{"formula": "Hf3SnO8", "sg": "P2", "xc": "r²SCAN", "calculated minimum direct band gap [eV]": 4.53}
{"formula": "wurtz-kesterite SnZnLi₂S₄ (032) surface", "xc": "r²SCAN", "surface energy [J m-2]": 0.45}
{"formula": "Ba11Bi10", "sg": "Immm", "xc": "r²SCAN+rVV10", "shear modulus [GPa]": 17, "elastic modulus (E) [GPa]": 43}
{"formula": "ZnCaSi₃O₈", "sg": "P1̄, No. 2", "xc": "r²SCAN", "volume per atom [A^3/atom]": 13.0, "lab value": "volume 12.99 Å³/atom (293 K, diffraction)"}
{"formula": "Sc₂AsS", "sg": "R3̄m, No. 166", "xc": "r²SCAN", "magnetization M [Bohr magnetons per atom]": 0.00}
{"formula": "magnesite (MgCO3)", "sg": "R-3c", "xc": "r²SCAN", "calculated energy gap [eV]": 5.82}
{"formula": "DyKS₂", "sg": "R3̄m, No. 166", "xc": "r²SCAN+rVV10", "D_calc [g cm⁻³]": 4.35, "ΔE vs. competing phases [meV atom⁻¹]": -203}
{"formula": "stannite InZn₂CuSe₄", "xc": "HSE06", "calculated minimum direct band gap [eV]": 1.47, "calculated SOC-corrected band gap [eV]": 1.38}
{"formula": "InI₂Br (101̄) surface", "sg": "P1, No. 1", "xc": "r²SCAN+rVV10", "surface energy [J m-2]": 0.22}
{"formula": "K₂Te₃", "sg": "Pnma, No. 62", "xc": "HSE06", "calculated minimum direct band gap [eV]": 1.52}
{"formula": "In₃Ba₇O₂ (100) surface", "sg": "Cmmm, No. 65", "xc": "r²SCAN", "work function φ [eV]": 2.36}
{"formula": "Cu₈HfMg₃H", "sg": "Cm, No. 8", "xc": "r²SCAN", "magnetization M [Bohr magnetons per atom]": 0.00}
{"formula": "Sc3Se2S", "sg": "Immm", "xc": "r²SCAN+rVV10", "formation enthalpy [eV atom⁻¹]": -1.94}
{"formula": "Sc2S3", "sg": "Fddd", "case": "Zn on Sc's site", "xc": "the study of a defect (r²SCAN, along one configuration coordinate)", "full width at half-maximum (FWHM) of the defect-related PL band at 300 K [eV]": 0.42, "HR factor of the defect": 18.7}
{"formula": "two-layer pseudowollastonite (CaSiO₃)", "xc": "HSE06", "calculated minimum direct band gap [eV]": 6.61}
{"formula": "II-Nb₂Ni₄O₉", "xc": "a learned potential, on slabs that it relaxed and DFT didn't", "average surface energy of the equilibrium crystal shape from slabs relaxed with a machine-learned potential rather than DFT [J m-2]": 1.39, "Wulff area fraction of the main facet family from slabs relaxed with a machine-learning potential but not with DFT [%]": 38, "flatness of the Wulff polyhedron based on surface slabs relaxed only with a machine-learned force field": 1.01, "elongation of the Wulff polyhedron based on surface slabs relaxed by a machine-learned force field instead of DFT": 1.02, "Wulff shape sphericity (MLIP-relaxed slabs, no DFT relaxation)": 0.94}
{"formula": "Rb₂TeCl₄", "sg": "I4/mmm, No. 139", "xc": "the study of doping limits (r²SCAN+rVV10, against HSE06's band edges)", "n-type Fermi-level limit below E_C [eV]": 1.45, "p-type doping limit above the VBM [eV]": 0.16}
{"formula": "K3IrO4", "sg": "I4/mmm", "xc": "r²SCAN", "remark": "the magnetic order is undecided", "largest atomic magnetic moment [Bohr magnetons]": 0.66, "volume magnetization μ_0M [T]": 0.17, "E(lowest non-FM order) − E(FM) [meV per magnetic atom]": 0.0}
{"formula": "Al₂Cu₂TeS₃", "sg": "C2, No. 5", "xc": "a search for surface states (r²SCAN)", "remark": "may differ on a face or cut of like energy", "calculated extension of empty surface states into the gap from the conduction band edge [eV]": 0.00, "calculated energy by which filled surface states extend into the bandgap [eV]": 0.00, "calculated energy range of the band gap covered by surface states [eV]": 0.00}
{"formula": "CTGS (TaGa₃Ca₃Si₂O₁₄)", "xc": "HSE06", "calculated minimum direct band gap [eV]": 5.96}
{"formula": "Cu7FeSn4Se4S8", "sg": "P1", "xc": "r²SCAN", "formation enthalpy [eV atom⁻¹]": -0.38}
{"formula": "Gd₂SiI₂", "sg": "R3̄m, No. 166", "xc": "r²SCAN", "largest atomic magnetic moment [Bohr magnetons]": 7.06, "volume magnetization μ_0M [T]": 0.00, "E(lowest non-FM order) − E(FM) [meV per magnetic atom]": -14}
{"formula": "VTi₄Ge₃", "sg": "I4/mcm, No. 140", "xc": "r²SCAN", "average formation energy E_f for a vacancy set [eV]": 1.97}
{"formula": "LiHf2N3", "sg": "Immm", "xc": "r²SCAN", "bulk modulus B [GPa]": 200}
{"formula": "V₂Li₆O₇", "sg": "C2/c, No. 15", "xc": "r²SCAN+rVV10", "shear modulus [GPa]": 91, "elastic modulus (E) [GPa]": 222}
{"formula": "Hg₂MgSe₃ (130) surface", "sg": "Imm2, No. 44", "xc": "r²SCAN+rVV10", "surface energy [J m-2]": 0.40}
{"formula": "AlYTeO₆ (101̄2) surface", "sg": "P3̄1c, No. 163", "xc": "r²SCAN", "valence band maximum below the vacuum level [eV]": 6.61}
{"formula": "Ti4V7ReO28", "sg": "R3", "xc": "HSE06", "calculated energy gap [eV]": 0.95}
{"formula": "Ta₂AgTe₄", "sg": "Pm, No. 6", "xc": "r²SCAN", "volume per atom [A^3/atom]": 26.2}
{"formula": "Zn2Al2O5", "sg": "R3m", "xc": "HSE06 with spin-orbit coupling where it matters, at 300 K", "density of states effective mass for electrons m_de with the HSE06 hybrid functional [m_0]": 0.35}
{"formula": "Cd₄CaS₅", "sg": "P3m1, No. 156", "xc": "r²SCAN", "volume per atom [A^3/atom]": 26.4}
{"formula": "orthorhombic LaYO3", "sg": "Pnma", "xc": "HSE06", "calculated minimum direct band gap [eV]": 6.33}